Calculated properties

With vdW-DF-cx, we obtain for AlScIn₂N₄ (R3m, #160) a computed smallest direct gap of 1.514 eV.
With DFT-PBE, we obtain for calcite-type cadmium carbonate a volume of 12 Å^3/atom. Experiment gives it a volume of 11.39 Å³/atom (diffraction).